DFT results

At the DFT-PBE level, Ta4Ru2C3N3 in P-62m, hexagonal (under biaxial strain of +1.5% in the (10-10) plane) shows a volume of 11.0 Å³/atom.

According to PET-OMAD-S (machine-learned potential), the Zr-Al-In compound Zr4AlIn in P-6m2, hexagonal has a volume of 20.8 Å³/atom.

According to r²SCAN+D3(BJ), CdO (cadmium oxide) in Fm-3m, cubic has a volume of 12.9 Å³/atom. Experiment gives it a volume of 12.94 Å³/atom (diffraction).

According to PET-MAD-S 1.6 (machine-learned potential), Ge2SiC in P-4m2, tetragonal (under biaxial strain of -1% in the (100) plane) has a volume of 16.1 Å³/atom.

According to DFT-PBE, In2Al3P2As3 in Cm, monoclinic has a volume of 24.6 Å³/atom.

According to MACE-MPA-0+D3(BJ) (machine-learned potential), CdZnSn2O6 (cadmium zinc tin oxide) in R3, rhombohedral (R3 ordering, 100% unlike pairs) has a volume of 12.1 Å³/atom.

At the DFT-PBE level, Cu3Ga2AlO6 in C2/m shows a volume of 11.0 Å³/atom.

According to DFT-PBE, chalcopyrite MgSiP2 (uniaxial strain ∥ [001]: -0.8%) has a volume of 21.2 Å³/atom. As measured, unstrained MgSiP2 (I-42d) has a volume of 20.65 Å³/atom (diffraction).

According to DFT (r2SCAN), Ag2Se (silver selenide) in Cmcm, orthorhombic (unrelaxed symmetry: Cmcm) has a volume of 22.9 Å³/atom. Experiment gives Ag2Se (P212121) a volume of 19.80 Å³/atom (diffraction).

At the GFN1-xTB (tight binding) level, Ni8GeSi7 in Cm, monoclinic (under biaxial strain of +1.6% in the (001) plane) (remark: doubtful: it relaxed to a cell whose proportions differ from the given one's by over 8%) shows a volume of 14.1 Å³/atom.

According to r²SCAN+D3(BJ), 1T-TiSSe has a volume of 20.4 Å³/atom.

According to DFT-PBE, Ba3SrNb2O9 (barium strontium niobium oxide) in P6_3/mmc, hexagonal (under 4 GPa) has a volume of 16.3 Å³/atom. When Ba3SrNb2O9 (P63/mmc) at ambient pressure is measured, the volume is 16.33 Å³/atom (diffraction).

At the DFT-PBE level, Hf2Ti3B2C3 in Cm shows a volume of 11.8 Å³/atom.

At the MACE-MPA-0 (machine-learned potential) level, ZnAl2P2I2 in C2, monoclinic (under biaxial strain of +2% in the (001) plane) shows a volume of 30.2 Å³/atom.

According to DFT (LDA), BaSrZr2O6 (barium strontium zirconium oxide) in Amm2, orthorhombic has a volume of 14.1 Å³/atom.

According to DFT (r2SCAN), LuOs3B2 (lutetium osmium boride) in P6/mmm, hexagonal has a volume of 13.1 Å³/atom. In the lab, it shows a volume of 13.16 Å³/atom (diffraction).

According to DFT (LDA), the Ni-Cu compound NiCu2 in I4/mmm, tetragonal has a volume of 10.5 Å³/atom.

According to DFT-PBEsol, LaYSc2O6 (lanthanum yttrium scandium oxide) in R3, rhombohedral has a volume of 14.3 Å³/atom.

At the DFT-PBE level, the Ru-Au compound RuAu4 in R-3m, rhombohedral (under biaxial strain of -0.75% in the (0001) plane) shows a volume of 17.0 Å³/atom.

According to PET-OMat-S (machine-learned potential), the In-Ga compound In7Ga in Cmmm, orthorhombic (uniaxial strain ∥ [100]: -0.75%) has a volume of 26.3 Å³/atom.

According to DFT (r2SCAN), Ca2SO in P4/mmm, tetragonal has a volume of 19.0 Å³/atom.

According to GFN1-xTB (tight binding), Ge2Si in P-3m1, trigonal has a volume of 23.5 Å³/atom.

According to MACE-MPA-0 (machine-learned potential), the Ag-Cu-In compound Ag2CuIn in P3m1, trigonal has a volume of 18.3 Å³/atom.

At the DFT-PBE level, hcp Pt (under biaxial strain of +1.5% in the (0001) plane) shows a volume of 16.0 Å³/atom. Experiment gives unstrained Pt (Fm-3m) a volume of 15.09 Å³/atom (diffraction).

According to SevenNet-l3i5+D3(BJ) (machine-learned potential), willemite-II Si3N4 in I-43d has a volume of 9.6 Å³/atom. In the lab, Si3N4 (P63/m) shows a volume of 10.39 Å³/atom (200 K, diffraction).

According to PBE+D3(BJ), W2SeTe3 in P3m1 has a volume of 23.1 Å³/atom.

At the PET-OMat-S (machine-learned potential) level, rhombohedral AlLaO3 in R-3c shows a volume of 11.1 Å³/atom. Experiment gives it a volume of 11.05 Å³/atom (diffraction).

According to DFT (r2SCAN), the Th-Ru compound ThRu2 in Fd-3m, cubic (under biaxial strain of -1% in the (001) plane) has a volume of 18.5 Å³/atom. In experiments on unstrained ThRu2 (Fd-3m), the volume is 18.67 Å³/atom (diffraction).

At the PBE+U level, CrNiSiO5 in C2/c, monoclinic shows a volume of 11.1 Å³/atom.

According to DFT-PBEsol, LiGaS2 (lithium gallium sulfide) in P2_1, monoclinic (uniaxial strain ∥ [100]: +1.2%) has a volume of 20.4 Å³/atom. Measurements on unstrained LiGaS2 (Pna21) find a volume of 20.01 Å³/atom (diffraction).

According to MACE-MPA-0 (machine-learned potential), Ni4N in Pm-3m (-1% biaxial strain in the (110) plane) has a volume of 9.9 Å³/atom.

At the DFT-PBE level, In5BN6 in Cm, monoclinic shows a volume of 14.6 Å³/atom.